revPBE gives buetschliite (K2CaC2O6) a shear modulus of a randomly oriented polycrystal of 16.7 GPa, an isotropic Young's modulus of 41.5 GPa, a polycrystalline Poisson's ratio ν of 0.247, an elastic constant C11 of 87.5 GPa, an elastic constant C12 of 22.2 GPa and an elastic constant C13 of 9.5 GPa.
revTPSS predicts that Al2SiO6H2 in Pnma has a volume per atom of 8.2 Å³ per atom.
LDA gives 2D layered perovskite cesium antimony iodide an a of 8.159 Å and a lattice parameter c of 10.098 Å. Experimentally, it has a = 8.407, c = 10.399 Å (layered polymorph, 300 K, powder XRD).
r2SCAN+D3 gives Nb2Cs3AsSe11 in Cc a volume per atom of 31.4 Å³ per atom. In experiments on it, the volume is 31.08 Å³/atom (diffraction).
BLYP predicts that L21 InTiNi2 has an a of 6.218 Å. When it is measured, a = 6.098 Å (X-ray diffraction).
HSE06 predicts that NaB15 (sodium boride) in Imma has an a of 5.828 Å, a b-axis lattice constant of 10.246 Å and a lattice parameter c of 8.390 Å. Experimentally, it has a = 5.847, b = 10.298, c = 8.415 Å (diffraction, on the paper's own axes).
vdW-DF3-opt2 predicts that HoIr intermetallic in Pm-3m has an a of 3.380 Å. In the lab, HoIr (Pm-3m) shows a = 3.383 Å (diffraction).
HSEsol gives BaKB5O9 in P2_1/c a ΔHf of -2.72 eV/atom.
TASK gives rock-salt BaTe in Fm-3m (on the r2SCAN+rVV10 structure) a calculated bandgap of 3.01 eV.
revPBE predicts that double perovskite NbYbSr2O6 has a volume per atom of 14.5 Å³ per atom. As measured, it has a volume of 13.83 Å³/atom (295 K, diffraction).
r2SCANh predicts that Ag2WO4 in Pnn2 (on the r2SCAN structure) has a calculated bandgap of 2.67 eV. Experiment gives Ag2WO4 (Pnn2) an optical gap of 3.22 eV (at an unstated temperature, on a commercial sample).
r2SCAN+rVV10 predicts that O'3-sodium nickel oxide in C2/m has a volume per atom of 9.7 Å³ per atom. When it is measured, the volume is 9.98 Å³/atom (diffraction).
PBEsol, harmonic, on the crystal relaxed again in that predicts that powellite (calcium molybdate) (remark: without LO-TO splitting) has a maximum zone-center phonon frequency (no LO-TO splitting) of 879 cm⁻¹. In the lab, it shows a highest zone-centre phonon of 877 cm⁻¹ (Raman spectroscopy).
PBE0 gives vacancy-ordered double perovskite Rb2SnBr6 in Fm-3m a calculated Eg (direct) of 3.25 eV.
SCAN gives tetragonal potassium bifluoride a volume per atom of 13.0 Å³ per atom. Experimentally, KHF2 (I4/mcm) has a volume of 13.68 Å³/atom (diffraction).
r2SCAN+rVV10 gives osmium diantimonide (OsSb2) in Pnnm an a of 5.953 Å, a b-axis lattice constant of 6.703 Å and a lattice parameter c of 3.225 Å. Experiment gives it a = 5.912, b = 6.653, c = 3.196 Å (diffraction, on the paper's own axes).
r2SCAN+D3 gives Fe4CaSb12 skutterudite an a of 9.133 Å. Measurements on it find a = 9.162 Å (filled skutterudite).
HSE06 gives LaCoGe3 (lanthanum cobalt germanide) in I4mm a ΔHf of -0.50 eV/atom.
r2SCAN-L predicts that wurtz-stannite CdCu2SiS4 has a ΔHf of -0.60 eV/atom.
HSE06 predicts that Ba3ThSe7 (barium thorium selenide) in Imm2 has a volume per atom of 31.9 Å³ per atom.
rVV10 predicts that orthorhombic TiYO3 has a volume per atom of 11.8 Å³ per atom. As measured, TiYO3 (Pnma) has a volume of 11.55 Å³/atom (293 K, diffraction).
vdW-DF3-opt2 predicts that Heusler SnTiCo2 has a spin magnetic moment of Co of 1.04 μ_B and a spin magnetic moment of Ti of 0.02 μ_B. Measurements on it find an ordered moment of 1.03 μB (for Co, Moment per Co).
optB86b-vdW predicts that BiTeI in P3m1 (remark: without LO-TO splitting) has a maximum zone-center phonon frequency (no LO-TO splitting) of 148 cm⁻¹. In experiments on it, the highest zone-centre phonon is 150 cm⁻¹ (trigonal layered ambient-pressure phase, single crystal, polarised Raman spectroscopy).
r2SCAN gives Cs2HgSn3Se8 (cesium mercury tin selenide) in P2_12_12_1 an a of 8.057 Å, a b-axis lattice constant of 13.086 Å and a lattice parameter c of 18.770 Å. As measured, Cs2HgSn3Se8 (P212121) has a = 7.92, b = 12.666, c = 18.538 Å (293 K, diffraction, on the paper's own axes).
BEEF-vdW, with its ensemble's spread gives Cr5Ge3 (chromium germanide) in I4/mcm a ΔHf of 0.04 eV/atom.
r2SCAN predicts that perovskite KMgF3 in Pm-3m has a bulk modulus of 80 GPa. Measurements on it find a bulk modulus of 75.1 GPa (adiabatic).
SCAN predicts that Ga3Ce3Ge2O10S3 in P-62c has a calculated bandgap of 0.57 eV.
RPBE gives sillenite-type Bi12GeO20 a ΔHf of -1.12 eV/atom.
r2SCAN0 predicts that vacancy-ordered double perovskite Cs2SnBr6 in Fm-3m has a calculated Eg (direct) of 3.60 eV.
PBEsol gives Mg48Si34O85(OH)62 in Pm (remark: it relaxed far from the starting structure) a volume per atom of 10.0 Å³ per atom.
optB86b-vdW gives 1T-vanadium diselenide in P-3m1 a ΔHf of -0.71 eV/atom.
PBE0 predicts that xenotime holmium phosphate (remark: without LO-TO splitting) has a maximum zone-center phonon frequency (no LO-TO splitting) of 1077 cm⁻¹. Experiment gives HoPO4 (I41/amd) a highest zone-centre phonon of 1057 cm⁻¹ (Raman).